{"compound": "In2Ga3As5", "space_group": "I-4m2", "system": "+0.75% uniaxial strain along [110]", "method": "PBEsol", "strain energy E_s [meV/atom]": 0.259, "uniaxial stress (+ tensile, − compressive) [GPa]": 0.460}
{"compound": "BaYAs", "space_group": "I4/mmm", "system": "+1% biaxial strain in the (110) plane", "method": "PET-OMAD-S (machine-learned potential)", "strain energy E_s [meV/atom]": 2.144, "average in-plane normal stress (+ tensile, − compressive) [GPa]": 1.279}
{"compound": "ordered W0.5Mo0.5Se3", "space_group": "Amm2, No. 38", "method": "rVV10", "remark": "without LO-TO splitting", "highest-frequency Γ mode without LO–TO splitting [1/cm]": 334}
{"compound": "rock-salt LaTe", "space_group": "Fm-3m, No. 225", "system": "under biaxial strain of -0.75% in the (110) plane", "experiment": "unstrained LaTe (Fm-3m): volume = 33.32 Å³/atom (diffraction)", "method": "PET-OMat-S (machine-learned potential)", "average volume per atom [Å^3/atom]": 33.8}
{"compound": "Na2H2SbCl", "space_group": "Pm, No. 6", "method": "PBE", "calculated minimum direct band gap [eV]": 0.826}
{"compound": "Pb2RuSnO6 (lead ruthenium tin oxide)", "space_group": "I4/m, No. 87", "method": "PBEsol", "E_form [eV per atom]": -1.23}
{"compound": "VHfSi2", "space_group": "P21/m", "method": "PET-MAD-S 1.6 (machine-learned potential)", "compression modulus [GPa]": 160}
{"compound": "ScGe2SbTe5", "space_group": "P3m1, No. 156", "method": "r2SCAN+rVV10", "remark": "doubtful: it includes the strain energy of another functional's geometry", "E_form [eV per atom]": -0.44}